First-principles data

Crystal, Symmetry, Case, Functional, Remark, Result, expt.
La2Co4Ge3P, P4mm, -, PBEsol, -, unit-cell parameter a 3.976 Å; c 10.21 Å, -
NbSn2Te2S2Se2, Cm, -, r2SCAN+D3(BJ), -, density of electronic states g(E) within roughly 0.4 eV on either side of the Fermi level 0.295 states/eV per atom; energy relative to the composition-weighted average of NbSn2S4Se2 and NbSn2Te4Se2 in their C2/m forms 2.539 meV atom⁻¹, -
RuPdP, F-43m, "Pt substituting for Pd, 1 in 8", PET-OMat-S (machine-learned potential), -, substitution energy E_sub 0.0 eV, -
Ga4N2PAs, Cm, -, PBEsol, -, theoretical electronic band gap 0.0 eV, -
ordered Hg0.5Zn0.5S0.5Se0.5, R3m, "(11-20) face, d_slab = 8.1 Å", PBEsol, -, surface energy per unit area 0.2 J m⁻², -
SrLa3Zn2, P4/mmm, "(101) face, d_slab = 7.2 Å", r2SCAN, doubtful, density of electronic states g(E) within roughly 0.2 eV on either side of the Fermi level 1.334 states/eV per atom, -
NaCaNi4In4, P-1, -, PBEsol, -, density of electronic states g(E) within roughly 0.4 eV on either side of the Fermi level 0.623 states/eV per atom; polycrystalline shear modulus in the Voigt-Reuss-Hill approximation 25.18 GPa; Young's modulus (Voigt–Reuss–Hill average) 67.11 GPa; maximum zone-centre phonon frequency ω_max of the modelled cell 267.6 1/cm; energy relative to the composition-weighted average of NaNi2In2 and CaNi2In2 in their C2/m forms -0.552 meV atom⁻¹; Poisson's ratio (Voigt–Reuss–Hill average) 0.333, -
CSiGe2, Pmn2_1, -, MACE-MPA-0 (machine-learned potential), doubtful: it relaxed to a cell whose proportions differ from the given one's by over 8%, energy relative to the composition-weighted average of CSi3 and CGe3 in their Pmmn forms 15.13 meV atom⁻¹, -
Ta2Fe3Ga, P6_3/mmc, "aluminum dopant on a gallium site (AlGa), sublattice concentration 1/6", MACE-MPA-0 (machine-learned potential), -, substitution energy E_sub -0.3 eV, -
Ag7In6, R-3m, "(10-11) face, d_slab = 9.6 Å", PBEsol, -, WF 4.3 eV, -
2H-gallium phosphide, -, "palladium dopant on a gallium site (PdGa), sublattice concentration 1/18", r2SCAN+D3(BJ), "doubtful: the moment doesn't fit the electron count, so bands are partly filled on this k-mesh", total spin magnetic moment of the cell 1.148 μ_B; largest local magnetic moment (spin contribution) 0.280 μ_B, -
Hf3TaS7Se, P3m1, "neutral hafnium monovacancy (VHf) (site 3 of 3), 36-atom cell, μi = μi(pure element)", vdW-DF-C09, doubtful: it includes the strain energy of another functional's geometry, formation energy E_f 6.9 eV, -
CaAl2Se4, I422, "(100) face, d_slab = 14.9 Å", WC, -, electron affinity 3.4 eV, -
PdCu6Zn, P-6m2, "Cd substituting for Pd, 1 in 6", PBEsol, -, density of electronic states g(E) within roughly 0.4 eV on either side of the Fermi level 0.328 states/eV per atom, -
Cs2AgVS4, Fddd, "(010) face, d_slab = 17.4 Å", PET-OMAD-S+D3(BJ) (machine-learned potential), -, surface energy per unit area 0.4 J m⁻², -
hexagonal lanthanum bromide, -, -, HSE06, -, unit-cell parameter a 8.078 Å; c 4.502 Å; density 4.943 g/cc; ⟨dNN⟩ 3.094 Å; minimum distance between any two atoms 3.094 Å, "a = 7.97, c = 4.51 Å (Y(OH)3 type), density 5.057 g/cm³ (298 K)"
CuBiO2, C2/m, "(010) face, d_slab = 7.2 Å", r2SCAN+D3(BJ), -, surface energy per unit area 0.4 J m⁻², -
Ta3Al2C, P4132, "Cl substituting for C, 1 in 4", HSE06, -, theoretical E_LUMO − E_HOMO 0.000 eV, -
MgHf2C, R3m, "boron dopant on a carbon site (BC), sublattice concentration 1/7", r2SCAN, -, substitution energy E_sub 1.2 eV, -
NiFe2Se4, C2/m, -, PBEsol, -, unit-cell parameter a 12.05 Å; length of lattice vector b 3.473 Å; c 5.845 Å; density 7.441 g/cc; ⟨dNN⟩ 2.358 Å; β angle of the conventional unit cell 117.4 deg, "b = 3.54 Å (X-ray diffraction, on the paper's own axes)"
Cs2AgCuBr6, I4/mmm, "(100) surface, 3.7 Å film", HSE06, -, electron affinity 5.5 eV, -
LaF3, P63/m, "Zr substituting for La, 1 in 12", r2SCAN, -, total spin magnetic moment of the cell 1 μ_B; largest local magnetic moment (spin contribution) 0.570 μ_B, -
strontium metaniobate (SrNb2O6), C2/m, -, HSE06, -, theoretical largest spacing between adjacent energy levels near the Fermi level 5.200 eV; theoretical E_LUMO − E_HOMO 5.200 eV, "SrNb2O6 (P21/c): band gap 4.18 eV (powder, UV-vis diffuse reflectance absorption edge)"
Sc4FeRh3, I4/mmm, -, PBEsol+DMFT, -, theoretical electronic band gap 0.0 eV, -